DFT results

compound, symmetry, case, theory, remark, result, expt.
monoclinic indium copper oxide InCu₃O₂, "P2, No. 3", -, r2SCAN, -, atomic volume 15 A^3/atom, -
B2 RhAl, -, (110)-plane biaxial strain: -1%, r2SCAN, -, density of electronic states g(E) within roughly 0.2 eV on either side of the Fermi level 0.259 states/eV per atom; average Fermi velocity 5.905 10⁵ m/s; strain-induced change in total energy 3.470 meV per atom; mean in-plane stress (negative in compression) -4.330 GPa, -
monoclinic Sc₃Br₂ClI₆, "Cm, No. 8", -, vdW-DF3-opt2, -, ΔE_mix vs. Cm ScBrI₂ and Cm ScClI₂ 0.089 meV per atom, -
tetragonal EuIn₂O₄I, "P4/mmm, No. 123", -, PBEsol, -, atomic volume 17 A^3/atom, -
cubic cadmium yttrium nitride CdY₃N, "Pm3̄m, No. 221", -, PET-MAD-S 1.6 (machine-learned potential), -, atomic volume 22 A^3/atom, -
hexagonal scandium sulfide ScS, "P6₃/mmc, No. 194", -, optB88-vdW, without LO-TO splitting, highest-frequency Γ mode without LO–TO splitting 305 cm^-1, -
cubic ordered Hf₀.₇₅Ti₀.₂₅O₂, "P4̄3m, No. 215", -, LDA, -, theoretical E_gap 3.4 eV, -
ZrTi2Se6, P-3m1, -2.4% uniaxial strain along [1-100], rVV10, -, "density of electronic states g(E) within roughly 0.2 eV on either side of the Fermi level 0.285 states/eV per atom; strain-induced change in total energy 4.035 meV per atom; uniaxial stress (+ tensile, − compressive) -2.341 GPa", -
tetragonal Nb-Pt compound NbPt₂, "I4/mmm, No. 139", -, r2SCAN+SOC, -, atomic volume 16 A^3/atom, NbPt2 (Immm): volume 15.60 Å³/atom (diffraction)
rhombohedral calcium cadmium zinc selenide CaCd₂ZnSe₄, "R3m, No. 160", -, r2SCAN, without LO-TO splitting, highest-frequency Γ mode without LO–TO splitting 257 cm^-1, -
orthorhombic ordered Cd₀.₅Zn₀.₅S, "Pmn2₁, No. 31", -, PBEsol, -, min. optical phonon freq. at Γ (imag. as negative) 48.23 cm^-1, -
tetragonal Sr-Mg-In-Ga compound SrMg₆InGa, "P4mm, No. 99", -, r2SCAN, -, density 3.132 g/cm³; average nearest-neighbour interatomic distance 2.963 Å; lattice constant a 4.612 Å; unit-cell edge length c 10.42 Å; mean Ga–neighbor distance (5 nearest neighbors) 2.749 Å; mean In–neighbor distance (5 nearest neighbors) 2.881 Å, -
tetragonal ordered Mg₀.₂Zn₀.₈O, "I4/mmm, No. 139", -, MACE-MPA-0 (machine-learned potential), -, ΔH_f -1.7 eV/atom, -
K2InBiBr6, R3, -, DD-r2SCANH, -, theoretical E_gap 3.4 eV, -
rhombohedral La-Mg-Ga compound La₄Mg₃Ga, "R3̄m, No. 166", at 1 GPa, PBEsol, -, density of electronic states g(E) within roughly 0.2 eV on either side of the Fermi level 0.967 states/eV per atom, -
rhombohedral Ba₂AsPS₆, "R3, No. 146", -, rev-vdW-DF2, -, hole effective mass (harmonic mean over directions) 0.666 mₑ, -
orthorhombic magnesium mercury sulfide MgHg₂S₃, "Cmc2₁, No. 36", -, HSE06, -, average electron effective mass 0.17 mₑ, -
tetragonal Pd-Zn compound PdZn₂, "P4/mmm, No. 123", -, PET-MAD-S 1.6 (machine-learned potential), -, Debye temperature from elastic constants 296.6 K, -
trigonal magnesium mercury zinc sulfide Mg₂HgZnS₄, "P3m1, No. 156", -, PET-OMat-S (machine-learned potential), -, atomic volume 23 A^3/atom, -
orthorhombic Hf₄C₃N, "Cmmm, No. 65", -, r2SCAN, -, atomic volume 12 A^3/atom, -
rhombohedral NaGeCl₃, "R3c, No. 161", -, r2SCAN, without LO-TO splitting, highest-frequency Γ mode without LO–TO splitting 310 cm^-1, -
tetragonal Ti-Au compound TiAu₄, "I4/m, No. 87", (110)-plane biaxial strain: +2.4%, AM05, -, strain-induced change in total energy 13.58 meV per atom; mean in-plane stress (negative in compression) 5.201 GPa, -
tetragonal Sn₄S₂SeTe, "P4mm, No. 99", at the lattice parameters of Pb₄S₂SeTe, HSE06, -, theoretical direct band gap 0.490 eV, -
rhombohedral titanium chromium carbide TiCrC₂, "R3m, No. 160", -, LDA, -, atomic volume 9 A^3/atom, -
cubic W-Cr compound W₃Cr, "Fm3̄m, No. 225", -, AM05, -, density of electronic states g(E) within roughly 0.2 eV on either side of the Fermi level 0.551 states/eV per atom, -
cubic Ti-Co-In compound TiCo₂In, "Fm3̄m, No. 225", -, SevenNet-l3i5 (machine-learned potential), -, min. optical phonon freq. at Γ (imag. as negative) 89.96 cm^-1, -
rhombohedral GaAl₄As₃N₂, "R3m, No. 160", -, r2SCAN, -, density 4.053 g/cm³; average nearest-neighbour interatomic distance 2.127 Å; lattice constant a 3.666 Å; unit-cell edge length c 45.46 Å; average nearest-neighbor distance at the 4-coordinate N site 2.105 Å, -
monoclinic yttrium lutetium oxide YLuO₄, "C2/m, No. 12", -, PBEsol, -, average high-frequency dielectric constant 4.285; directionally averaged long-wavelength refractive index 2.070, -
tetragonal Ga₅P₂As₂Sb, "I4̄m2, No. 119", -, r2SCAN, -, average electron effective mass 0.08 mₑ, -
tetragonal Ti-Co-Ag-Cu compound TiCoAgCu, "P4mm, No. 99", -, HSE06, doubtful: it includes the strain energy of another functional's geometry, ΔH_f 0.2 eV/atom, -
orthorhombic indium tantalum oxide InTaO₄, "Cmmm, No. 65", "under biaxial strain of +4.5% in the (001) plane, other dimensions fixed", r2SCAN, -, theoretical direct band gap 2.647 eV, -
tetragonal silver aluminum tin sulfide AgAlSnS₄, "I4̄, No. 82", (001)-plane biaxial strain: +1.6%, r2SCAN, -, theoretical E_gap 2.0 eV, -